First-principles data

r²SCAN gives the (10-11) facet of rhombohedral MgCrO<sub>3</sub> [R-3] (thickness t = 8.2 Å) a net magnetization of 0.4 μ_B/atom.
GGA-PBEsol gives a thin (100)-oriented layer of Co<sub>3</sub>Pt<sub>2</sub>Ni<sub>4</sub> (around 11 Å in thickness, indices relative to the ordered structure's axes, outermost Ni exchanged for Cu) a mean distance to the closest neighbouring atom of 2.453 angstrom, a thickness between the outermost atoms of 10.13 angstrom and a nearest-neighbour distance from a substitution site to the rest of the slab of 2.509 angstrom.
HSEsol predicts that a thin (110)-oriented layer of Mg<sub>2</sub>AuAg (approximately 9 Å thick, with Pd on the outermost Ag sites) (remark: doubtful: the k-mesh, or the interpolation on it, may be too coarse) has a work function φ of 4.1 eV.
PBEsol+DMFT gives Mg3Sc5MnSi6 [C2/m] (far pair) a largest local d moment surviving at long times in the paramagnet of 3.418 μ_B and a max. instantaneous d moment of 3.588 μ_B.
r²SCAN predicts that a thin (101)-oriented layer of IrAuSn<sub>4</sub> (~11 Å thick ({111} of the parent cubic lattice), outermost Sn replaced by Ge) has a N(E) within ~0.2 eV of E<sub>F</sub> of 0.377 states/eV per atom.
r²SCAN predicts that orthorhombic HfZr<sub>2</sub>TiSi<sub>8</sub> [Amm2] has a N(E) within ~0.4 eV of E<sub>F</sub> of 0.256 states/eV per atom.
PET-OMat-S (machine-learned potential) predicts that neutral V<sub>Sn</sub> (next to 3 S and 3 Se) in a sheet of Sn<sub>2</sub>PtS<sub>4</sub>Se<sub>2</sub> (27-atom supercell, elemental reference states) has a defect formation energy of 2.9 eV.
r²SCAN gives neutral V<sub>N</sub> (site 1 of 3) in trigonal Ta<sub>4</sub>Nb<sub>4</sub>CN<sub>3</sub> [P3m1] (48-atom supercell, elemental reference states) a defect formation energy of 3.0 eV.
Experimentally, Al (Fm-3m) has a volume of 16.41 Å³/atom (diffraction). r2SCAN+D4 predicts that cubic Al [P4<sub>1</sub>32] has a mean atomic volume of 16 A^3/atom.
WC predicts that the (010) surface of MgMnF4 [C2/c] (10.8 Å film) has a net magnetization of 0.8 μ_B/atom.
OFR2 predicts that orthorhombic GaAlNAs [Pmn2<sub>1</sub>] (remark: doubtful: it includes the strain energy of another functional's geometry) has a ΔE<sub>f</sub> of -0.6 eV per atom.
TM predicts that Si<sub>Ga</sub> in tetragonal In<sub>2</sub>GaAlAs<sub>4</sub> [I-42m] (1 out of 5) (remark: doubtful: it includes the strain energy of another functional's geometry) has an energy of substitution of 1.3 eV.
GGA-PBEsol gives Ag<sub>Ni</sub> (9-fold site) in trigonal GdNiZn [P31m] (1 out of 9) a N(E) within ~0.4 eV of E<sub>F</sub> of 0.734 states/eV per atom, a spin polarisation of the electronic states near the Fermi level of -3.82 %, a total spin moment per cell of 64.08 μ_B and a maximum atom-resolved spin moment of 6.985 μ_B.
Experimentally, Zn0.6Mg0.4O (alloy, wurtzite, P63mc) has an optical gap of 4.35 eV (film, 298 K, direct-gap plot, excitonic edge, barrier layer, optical transmittance). HSEsol predicts that orthorhombic Mg<sub>2</sub>Zn<sub>3</sub>O<sub>5</sub> [Imm2] has a calculated bandgap energy of 3.2 eV.
GGA-PBEsol gives CaCuAs [P-6m2] an elastic-constant Debye temperature T<sub>D</sub> of 357.6 K.
r²SCAN gives the (100) surface of BaPd2InAl [P4/nmm] (4.6 Å film) a mean distance to the closest neighbouring atom of 2.715 angstrom, a height difference between the highest and lowest nuclei in the film of 4.008 angstrom and a shortest nearest-neighbor distance of 2.478 angstrom.
PET-OMat-S (machine-learned potential) predicts that hexagonal SrPd<sub>2</sub>In [P6<sub>3</sub>/mmc] has a mean atomic volume of 24 A^3/atom.
r²SCAN gives Si<sub>Sb</sub> in hexagonal LaAgSb [P6<sub>3</sub>/mmc] (1 out of 12) (remark: doubtful) an energy of substitution of 1.2 eV.
r2SCAN+D3(BJ)-ATM predicts that the (010) facet of orthorhombic P<sub>4</sub>N<sub>6</sub>O [Pnnm] (thickness t = 3.4 Å) has an EA of 4.9 eV.
r2SCAN+D3(BJ)-ATM gives neutral V<sub>Se</sub> (next to 1 As) in a sheet of AsSe<sub>2</sub> (30-atom supercell) (remark: doubtful) an EA of 3.9 eV.
SevenNet-l3i5 (machine-learned potential) gives a neutral Cd vacancy (site 2 of 4) in MgCd4Hg3S8 [P3m1] (48-atom cell, from the pure elements) a defect formation energy of 3.0 eV.
AM05 gives S substituting for Cl in a sheet of MnSn2O2Cl2 (1 in 10) (remark: not the ground state) a total spin moment per cell of 24 μ_B and a maximum atom-resolved spin moment of 4.531 μ_B.
HSEsol predicts that a 2D sheet of rhombohedral PtSe<sub>2</sub> [R-3m] (1 monolayer) (remark: doubtful: this k-mesh is coarse for a metal) has an ionisation energy of 6.2 eV.
r²SCAN gives neutral V<sub>K</sub> in tetragonal K<sub>2</sub>PdF<sub>4</sub> [P4/mmm] (28-atom supercell) an average outward relaxation of the first-neighbor shell around the defect of 0.134 angstrom and a maximum change in position of a host atom of 0.227 angstrom.
When undoped SnSe2 (CdI2 type (C6), P-3m1) is measured, the band gap is 1.0 eV (indirect). HISS predicts that Hf<sub>Sn</sub> in CdI2-type SnSe<sub>2</sub> (doped with 11.1% hafnium) has a calculated widest gap in the density of states around E<sub>F</sub> of 1.481 eV and a calculated gap between the highest occupied and lowest unoccupied levels of 1.481 eV.
HISS gives the (11-20) facet of trigonal Zr<sub>2</sub>Pd<sub>3</sub>NiAl<sub>2</sub> [P3m1] (thickness t = 4.2 Å) (remark: doubtful: it includes the strain energy of another functional's geometry) a γ<sub>surf</sub> of 1.9 J m-2.
GGA-PBEsol gives MoNi2 [P6/mmm] an elastic-constant Debye temperature T<sub>D</sub> of 483.0 K.
DFT-LDA gives neutral V<sub>Se</sub> (next to 1 Cd and 3 Hg) in monoclinic CdHgSSe [Cm] (32-atom supercell, elemental reference states) (remark: doubtful: it includes the strain energy of another functional's geometry) a defect formation energy of 2.3 eV.
GGA-PBEsol gives the (11-20) facet of rhombohedral HfTi<sub>2</sub>C<sub>2</sub> [R-3m] (thickness t = 4.7 Å) a N(E) within ~0.2 eV of E<sub>F</sub> of 0.786 states/eV per atom.
HSE gives a (111) film of TiAl3 (about 11 Å thick, with Pt for the outermost Al) a calculated bandgap energy of 0.0 eV.
vdW-DF3-opt2 predicts that the (100) surface of Hf3NiGe2 [Pnma] (10.6 Å film) (remark: doubtful: it includes the strain energy of another functional's geometry) has a γ<sub>surf</sub> of 2.0 J m-2.
GGA-PBEsol gives neutral V<sub>Ge</sub> (next to 1 Ge and 3 Si) in orthorhombic SiGe [Amm2] (biaxial ε<sub>∥</sub> = +1.5% on (10-10), 32 atoms/cell) (remark: doubtful: the cell, or its vacuum, may be too small for this result) an average outward relaxation of the first-neighbor shell around the defect of 0.451 angstrom and a maximum change in position of a host atom of 0.765 angstrom.